Simulation summary

| Formula | Space group | System | experiment | Functional | Remark | Result |
|---|---|---|---|---|---|---|
| KGaSi7Te12 | P1 | temperature: 300, mass of: K, mass: 133.0 | - | Boltzmann equation in r2SCAN, with K's mass set to 133 | - | wave-like tunneling fraction of the lattice thermal conductivity at 300 K from the Boltzmann transport equation in r2SCAN with the mass of one element altered 33.46 %; relative weight of four-phonon processes in the scattering of heat-conducting phonons at 300 K after changing the mass of one atomic species (r2SCAN Boltzmann transport) 24.3 %; phonon MFP at 50% κL accumulation at 300 K from the r2SCAN BTE with the atomic mass of one element modified 14.9 nm; BTE-calculated LTC along the a axis at 300 K using r2SCAN with one element assigned a different mass 0.24 W/m-K; b-axis lattice thermal conductivity at 300 K (BTE, r2SCAN) with the atomic mass of one element changed 0.26 W/m-K; r²SCAN Boltzmann transport lattice thermal conductivity κ_lat along c at 300 K with an artificial mass for one element 0.23 W/m-K |
| Ba2InUS6 | P21/c | - | - | HSE06, on the structure from r2SCAN, of the electrons alone, at long wavelengths | - | real part of the refractive index 2.511; birefringence δ 0.022 |
| Hf₂MoSn₃Ta₆ | No. 66 | (0 4 1) slab | - | DFT-r2SCAN | - | surface energy γ 1.97 J m-2 |
| CoPt₈ | No. 139 | j: 0.5, double counting: fixed, bands: r2scan, kelvin: 600 | - | r2SCAN+DMFT at 600 K with J = 0.5 eV and a fixed double counting, paramagnetic, with an assumed rate for phonons | with mostly assumed scattering | ρ (paramagnetic, DMFT, T = 600 K) 16 μΩ cm |
| CuO₃Ti | No. 2 | - | - | DFT-r2SCAN | - | density 5.03 g/cm3; decomposition energy (negative if stable) 50 meV/atom; crystal binding energy relative to isolated atoms 5.67 eV per atom |
| MoO₄Pb | No. 141 | - | MoO4Pb (I41/a): volume 14.88 Å³/atom (diffraction) | DFT-r2SCAN | - | average volume per atom 17.1 A^3/atom |
| N₂TiZn | No. 115 | temperature: 300, grain: 20 | - | Boltzmann equation in PET-MAD, on a structure that the potential relaxed and DFT didn't | - | mean lattice thermal conductivity κL at 300 K (BTE, machine learning potential) 42.94 W/m-K; largest eigenvalue of the κl tensor at 300 K (MLIP + BTE) 47.71 W/m-K; lowest principal lattice thermal conductivity (LTC) at 300 K from a phonon BTE calculation with a machine learning potential (MLP) 33.38 W/m-K; κL anisotropy (max/min) at 300 K from the phonon BTE with an ML potential 1.43; isotopically pure mean κL at 300 K (MLIP, BTE) 45.80 W/m-K; MLIP-predicted mean relative line width of the phonon modes at 300 K from the Peierls-Boltzmann equation 0.89 % |
| B₄C₃W₅ | No. 187 | wavelength: 633, thickness: 10 | - | r2SCAN, from the optical spectrum | - | ħω_p (Drude) 2.46 eV |
| AgCu₃O₂ | No. 214 | temperature: 300 | - | Boltzmann equation in r2SCAN+U | - | average lattice thermal conductivity at 300 K from the Boltzmann transport equation with r2SCAN+U 1.54 W/m-K; κ_lat along the lowest-conductivity axis (T = 300 K, BTE, r²SCAN+U) 1.54 W/m-K; lattice thermal conductivity anisotropy κ_max/κ_min at 300 K (r2SCAN+U, BTE) 1.00; r2SCAN+U BTE mode-averaged phonon linewidth normalized by frequency at 300 K 5.35 %; coherence fraction κC/κL at 300 K (r2SCAN+U, BTE) 27.24 % |
| LiNO₅W₃ | No. 36 | - | - | r2SCAN+U | - | E_form -1.65 eV per atom |
| CaLaC4 | P4/mmm | - | - | r2SCAN, for the best-conducting or the mean polarisation | - | interband onset energy (interband ε₂ = 1, best-conducting or average polarisation) 1.03 eV; lowest plasmon energy ħω_p (highest-conductivity or averaged polarization) 2.17 eV |
| Al₄CO₄ | No. 36 | - | - | DFT-HSE06 | - | computed Eg 5.18 eV |
| Ba₂NSbSn | No. 160 | (112̄0) slab | - | r2SCAN+rVV10 | - | ionization potential (IP) 3.25 eV |
| HfNb11In2Sb2 | Fmm2 | - | - | anisotropic Eliashberg theory in r2SCAN | - | anisotropic Migdal–Eliashberg critical temperature Tc calculated with r²SCAN 22.1 K |
| CaCoO₆Ti₂ | No. 146 | - | - | r2SCAN+U, with HSE06's ε∞ | - | static dielectric constant 30.1 |
| S₂SnTa | No. 194 | - | - | r2SCAN, with independent particles | - | k_film(248 nm) 1.59; film RI at 248 nm 2.72 |